Computed values

compound, symmetry, system, lab value, functional, result
orthorhombic platinum silicide, Pnma, "(010)-oriented surface, 3.6 Å thick layer", -, PET-OMat-S (machine-learned potential), surface energy 1.07 J/m2
ordered Hf₀.₅Zr₂.₅N₂, Pm, -, -, PET-MAD-S 1.6 (machine-learned potential), formation energy -1.57 eV/atom
BiCuS₂, Pnma, -, "a = 6.141, b = 3.919, c = 14.524 Å (powder X-ray diffraction with Si standard, on the paper's own axes)", GGA-PBEsol, lattice constant a 6.165 Å; lattice constant b 3.879 Å; lattice constant c 14.18 Å
Al₃GaO₈Zn₂, R-3m, "Cu(Zn), 1 of 4 replaced", -, GGA-PBEsol, theoretical widest gap near the Fermi level 2.464 eV; theoretical gap between filled and empty levels 0.000 eV